Simulation summary

| Compound | Symmetry | Case | Method | Remark | Result | measured |
|---|---|---|---|---|---|---|
| orthorhombic Bi2Se3 | Pnma | - | PBEsol | - | electron band mass 0.19 mₑ | Bi2Se3 (R-3m): electron mass = 0.16 m_e (density-of-states, from transport, extrapolated to band edge) |
| In$_{3}$AsS$_{3}$ | Cm | - | vdW-DF-cx | doubtful: it includes the strain energy of another functional's geometry | formation energy per atom -0.5 eV atom⁻¹ | - |
| Bi$_{2}$RuFeO$_{6}$ | P4/mmm | pressure: 5 GPa | CHGNet 0.3.0 (machine-learned potential) | - | average volume per atom 12 Å³/atom | - |
| Na$_{3}$Ba$_{3}$P$_{2}$Bi | P$\bar{6}$2m | pressure: 3 GPa | TPSSh | - | theoretical lowest direct bandgap 1.273 eV | - |
| InS | - | two-dimensional (2D) nanosheet | LDA | - | valence band maximum below the vacuum level 6.6 eV | - |
| Co$_{7}$Cu | Fm$\bar{3}$m | keeping the Pd$_{7}$Cu lattice | PBEsol | - | total magnetic moment per atom 1.6 μB/atom | - |
| Ge$_{2}$Si$_{11}$C | Imm2 | keeping the Sn$_{2}$Si$_{11}$C lattice | r2SCAN | - | avg. NN distance r$_{NN}$ 2.340 Å; mean bond length between the Ge site and its 4 nearest neighbours 2.415 Å | - |
| NbPd$_{2}$Au | R$\bar{3}$m | - | LAK | - | theoretical VBM–CBM gap 0.0 eV | - |
| Ni$_{3}$Sn$_{4}$ | C2/m | uniaxial strain ε = -2.4% along [100] | HSE06 | doubtful: the average over energy may be far from the value at the Fermi level itself, and can even change the other way | N(E) within ~0.2 eV of E$_{F}$ 0.314 states/eV per atom | - |
| K2NiF4-type Ca$_{2}$GeO$_{4}$ | - | - | r2SCAN | - | hole effective mass (harmonic mean over directions) 1.284 mₑ | - |
| C$_{4}$H$_{8}$I$_{4}$Sn | P$\bar{4}$2$_{1}$c | pressure: 3 GPa | optPBE-vdW | - | theoretical lowest direct bandgap 2.796 eV | - |
| cubic perovskite BaNbO3 | Pm-3m | +2% biaxial strain in the (110) plane | rMS-RPBEl | - | average volume per atom 14 Å³/atom | unstrained BaNbO3 (Pm-3m): volume = 13.18 Å³/atom (diffraction) |
| Na$_{2}$GaH$_{5}$ | P4/mmm | - | AM05 | doubtful: the gap is so narrow that the bands may be inverted | electron band mass 0.38 mₑ | - |
| BaSrZn$_{2}$Si$_{2}$ | P$\bar{6}$m2 | - | PET-OMAD-S (machine-learned potential) | - | average volume per atom 24 Å³/atom | - |
| Nb8CuNi3In12 | R-3m | - | PET-OMat-S (machine-learned potential) | - | lowest optical phonon frequency at Γ (imaginary shown as negative) -52.45 cm^-1 | - |
| LaNiNb$_{2}$O$_{7}$F | P4/mmm | - | MACE-MPA-0 (machine-learned potential) | without LO-TO splitting | highest phonon wavenumber at q = 0 (without LO–TO splitting) 969 cm^-1 | - |